Computed values

formula & symmetry & system & experimental value & method & atomic volume [Å^3/atom] \\
\hline
InGaTe2 & I222 & - & - & PBE & 30.9 \\
Ag$_2$CdSe$_4$Si & I$\bar{4}$, no. 82 & - & - & PET-MAD-S 1.6 (machine-learned potential) & 25.7 \\
Ga3B3N5As & P3m1 & +1.5% biaxial strain in the (0001) plane & - & r²SCAN+rVV10 & 10.4 \\
Co$_3$NiSi$_4$ & R3, no. 146 & +3% (0001) biaxial strain & - & WC & 11.2 \\
Co2InGe & Fm-3m & - & - & PET-OMat-S (machine-learned potential) & 14.0 \\
B$_3$CoNi$_2$ & C2/m, no. 12 & - & - & r2SCAN & 7.8 \\
GeO$_6$SnZn$_2$ & R3, no. 146 & +1% strain applied along the [0001] axis & - & SevenNet-0 (machine-learned potential) & 11.2 \\
K2TaNbO6 & Fm-3m & at 7.5 GPa & - & PET-MAD-S 1.6+D3(BJ) (machine-learned potential) & 12.2 \\
cubic perovskite NbO$_3$Sr & - & -1% strain applied along the [001] axis & unstrained NbO3Sr (Pnma): volume = 13.07 Å³/atom (diffraction) & PET-OMat-S (machine-learned potential) & 13.6 \\
CdF$_3$Rb & Pm$\bar{3}$m, no. 221 & -1.5% (110) biaxial strain & - & PBE & 18.0 \\
Ta2Nb2C2TeS & Pmm2 & +1% uniaxial strain along [010] & - & PBE & 15.0 \\
CN$_8$Si$_5$ & R$\bar{3}$m, no. 166 & - & - & MACE-MPA-0 (machine-learned potential) & 8.3 \\